Task: estimate the GGA-PBEsol result for the (110) surface of chalcopyrite MgSiP2 (space group I-42d) (4.1 Å film).
Answer: ionization potential (IP) 5.64 eV

Q: What does LDA give for the (11-20) surface of Ga2NAs (space group P3m1) (5.4 Å film)?
A: The ionization potential (IP) is 5.24 eV.

Task: estimate the PBE0@PBE result for GeSi5(010) surface (space group Imm2) (11.6 Å film, hydrogen-capped).
Answer: ionization potential (IP) 5.25 eV

In experiments on ZnO (P63mc), the ionisation energy is 7.82 eV (photothreshold).
Task: estimate the PBE+D3(BJ)+U result for zinc oxide(110) surface (space group F-43m) (4.9 Å film).
Answer: ionization potential (IP) 6.19 eV

When Sn3N4 (Fd-3m) is measured, the ionisation energy is 5.9 eV (film).
Task: estimate the HSEsol result for beta-tin nitride(0001) surface (6.9 Å film).
Answer: ionization potential (IP) 6.65 eV

Q: What does HSE06@PBE give for Al5As4GaP2(010) surface (space group Cm) (12.0 Å film)?
A: The ionization potential (IP) is 5.72 eV.

Q: What does PBE+D3(BJ) give for an ultrathin sheet of HfZrTiSe6 (hafnium zirconium titanium selenide) (space group P312) (1 layer)?
A: The ionization potential (IP) is 5.26 eV.

Q: What does r²SCAN give for α-quartz germania(0001) surface (5.7 Å film)?
A: The ionization potential (IP) is 8.52 eV.

Q: What does r2SCAN+rVV10 give for an ultrathin sheet of antimony(III) telluride (space group R-3m) (1 layer)?
A: The ionization potential (IP) is 5.05 eV.

Q: What does SCAN give for ilmenite-type magnesium metastannate(0001) surface (18.8 Å film)?
A: The ionization potential (IP) is 6.50 eV.

Task: estimate the revPBE+D3(BJ) result for the (11-20) surface of Li2AuAlAs2 (lithium gold aluminum arsenide) (space group R3m) (8.5 Å film).
Answer: ionization potential (IP) 3.95 eV

Task: estimate the PBE+D3 result for a film, in (11-20) orientation, of InGaAlAs3 (indium gallium aluminum arsenide) (about 8 Å thick (on the ordered crystal's own axes)).
Answer: ionization potential (IP) 5.07 eV

Q: What does r²SCAN give for beta-gallium(III) oxide(100) surface (12.1 Å film)?
A: The ionization potential (IP) is 7.39 eV.

Task: estimate the HSEsol result for an ultrathin sheet of ordered Sb2Se0.5Te2.5 (space group P2/m) (1 layer).
Answer: ionization potential (IP) 5.26 eV

Task: estimate the HSE06@PBE result for ordered Ge0.25Si0.75(001) surface (space group P2/m) (13.5 Å film, hydrogen-capped).
Answer: ionization potential (IP) 4.78 eV

Q: What does GGA-PBE give for rock-salt strontium telluride(110) surface (space group Fm-3m) (7.1 Å film)?
A: The ionization potential (IP) is 3.81 eV.

Measurements on SiO2 (amorphous) find an ionisation energy of 9.4 eV.
Task: estimate the HSE result for alpha-cristobalite silica(100) surface (space group P41212) (7.5 Å film).
Answer: ionization potential (IP) 9.35 eV

Task: estimate the GGA-PBE result for V_Sn (q = 0) in a sheet of tin diselenide (under +0.5% of biaxial strain in its plane, 36-atom cell).
Answer: ionization potential (IP) 5.64 eV

In the lab, the (110) surface of ZnSe (F-43m) shows an ionisation energy of 6.82 eV ((110) face, photothreshold).
Q: What does GGA-PBEsol give for the (110) surface of zinc-blende ZnSe (space group F-43m) (8.0 Å film)?
A: The ionization potential (IP) is 5.70 eV.

Task: estimate the TPSS result for Ge2SnTe3(010) surface (space group Cm) (6.5 Å film).
Answer: ionization potential (IP) 4.82 eV

Q: What does WC give for ordered Zr0.5Ti0.5O2(010) surface (space group Pc) (14.9 Å film)?
A: The ionization potential (IP) is 7.06 eV.

Q: What does LDA give for the (11-20) surface of ScZnInO4 (scandium zinc indium oxide) (space group R3m) (5.2 Å film)?
A: The ionization potential (IP) is 5.76 eV.

Task: estimate the GGA-PBE result for the (100) surface of Cd3F2Br4 (space group I4/mmm) (4.1 Å film).
Answer: ionization potential (IP) 6.51 eV

Task: estimate the HSE06@PBE result for ordered Ga0.5Al0.5As(11-20) surface (space group P3m1) (10.0 Å film).
Answer: ionization potential (IP) 5.65 eV